First-principles data

Task: estimate the LDA result for HfVN<sub>2</sub> (space group P4/mmm, no. 123) (no spin) (remark: doubtful: it includes the strain energy of another functional's geometry).
Answer: energy relative to the ferromagnetic start -6.72 meV per V atom

Q: What does GGA-PBE give for ordered Ga<sub>0.6</sub>Al<sub>0.4</sub>Sb (space group R3m, no. 160) (+1.5% uniaxial strain along [11-20])?
A: The volume is 30.4 Å³/atom.

Task: estimate the GGA-PBE result for AlGaO<sub>3</sub> (space group R3c, no. 161) (+3.6% biaxial strain in the (0001) plane).
Answer: volume 10.0 Å³/atom

Task: estimate the PBE+D3(BJ) result for ordered W<sub>0.5</sub>Mo<sub>0.5</sub>PI (space group P-6m2, no. 187).
Answer: formation energy 0.15 eV/atom

Q: What does GGA-PBEsol give for Sn2Si3Ge5 (space group I-4m2) (+1.2% biaxial strain in the (001) plane)?
A: The volume is 24.2 Å³/atom.

Q: What does GGA-PBEsol give for Cd<sub>2</sub>ZnN<sub>2</sub> (space group I4/mmm, no. 139) (-0.75% uniaxial strain along [110])?
A: The density of states within about 0.2 eV of the Fermi level is 0.096 states/eV per atom, the energy relative to the unstrained cell is 0.203 meV/atom and the uniaxial stress, positive in tension is -0.582 GPa.

In the lab, WSi2 (tetragonal MoSi2 type, I4/mmm) shows a density of 9.88 g/cm³.
Task: estimate the GGA-PBE result for WSi<sub>2</sub> (space group Fddd, no. 70).
Answer: density 8.400 g/cm³, mean distance to the nearest neighbour 2.491 Å, lattice constant a 4.952 Å, lattice constant b 9.054 Å, lattice constant c 16.93 Å and shortest distance from W to another atom 2.542 Å

Task: estimate the r²SCAN result for ordered Sn<sub>0.625</sub>Ge<sub>0.375</sub> (space group Cm, no. 8) (Cm order with 62% unlike pairs).
Answer: formation energy 0.06 eV/atom

Experiment gives Se (P3221) a bulk modulus of 7.9 GPa (298 K, isothermal, crystalline).
Task: estimate the GGA-PBE result for trigonal Se (space group P3221).
Answer: bulk modulus 9 GPa

Task: estimate the SevenNet-0 (machine-learned potential) result for Ba2TeO5 (space group C2/c) (remark: without LO-TO splitting).
Answer: highest zone-center phonon 665 cm-1

Q: What does rev-vdW-DF2 give for In<sub>3</sub>Ga<sub>2</sub>AlN<sub>6</sub> (space group Cm, no. 8)?
A: The volume is 13.7 Å³/atom.

Q: What does vdW-DF-C09 give for CoPtNi<sub>6</sub>Si<sub>4</sub> (space group Pm, no. 6) (+1.6% uniaxial strain along [010])?
A: The density of states within about 0.4 eV of the Fermi level is 0.457 states/eV per atom.

Task: estimate the GGA-PBEsol result for GePb<sub>3</sub>C<sub>3</sub>Sn (space group Pm, no. 6) (+2% biaxial strain in the (100) plane).
Answer: volume 21.3 Å³/atom

Q: What does r²SCAN give for WNbS<sub>3</sub>Te (space group P3m1, no. 156) (+2.4% biaxial strain in the (0001) plane)?
A: The density of states within about 0.2 eV of the Fermi level is 0.749 states/eV per atom.

Q: What does GGA-PBEsol give for ordered Ge<sub>0.8</sub>Sn<sub>0.2</sub>Se<sub>0.2</sub>Te<sub>0.8</sub> (space group R3m, no. 160)?
A: The formation energy is -0.16 eV/atom.

Q: What does GGA-PBEsol give for Hf2Zr5N7 (space group C2/m) (C2/m order with 48% unlike pairs)?
A: The density of states within about 0.4 eV of the Fermi level is 0.314 states/eV per atom and the energy relative to the C2/m order with 38% unlike pairs is 0.921 meV/atom.

Q: What does WC give for TlBiS<sub>2</sub> (space group R-3m, no. 166) (+1.5% biaxial strain in the (0001) plane)?
A: The energy relative to the unstrained cell is 2.580 meV/atom and the mean in-plane stress, positive in tension is 1.082 GPa.

Task: estimate the GGA-PBE result for Y<sub>3</sub>Sc<sub>2</sub>GaN<sub>6</sub> (space group P3m1, no. 156).
Answer: formation energy -1.43 eV/atom

Task: estimate the PET-OMAD-S (machine-learned potential) result for ordered Sn<sub>0.3</sub>Si<sub>0.7</sub> (space group R3m, no. 160).
Answer: volume 24.0 Å³/atom

Task: estimate the MACE-MPA-0 (machine-learned potential) result for GeSiCSn (space group P3m1, no. 156).
Answer: volume 18.8 Å³/atom

Task: estimate the r²SCAN result for KLaCrO<sub>3</sub> (space group Imm2, no. 44) (on the lattice of KYCrO3).
Answer: density of states within about 0.2 eV of the Fermi level 0.277 states/eV per atom, spin polarisation near the Fermi level 35.13 % and largest spin moment on one atom 2.395 μB

Task: estimate the GGA-PBEsol result for Sr<sub>4</sub>As<sub>2</sub>O (space group I4/mmm, no. 139).
Answer: electron effective mass 0.24 m_e

Experiment gives unstrained SnS1.25Se0.75 (alloy, P-3m1) an optical gap of 1.71 eV (300 K, piezoreflectance).
Q: What does HSE06@PBE give for ordered SnS<sub>1.25</sub>Se<sub>0.75</sub> (space group R3m, no. 160) (-0.8% biaxial strain in the (0001) plane)?
A: The calculated smallest direct gap is 1.147 eV.

Task: estimate the r2SCAN+D3(BJ) result for NbMo<sub>3</sub>S<sub>8</sub> (space group Pmm2, no. 25) (+4.5% uniaxial strain along [001]).
Answer: volume 18.7 Å³/atom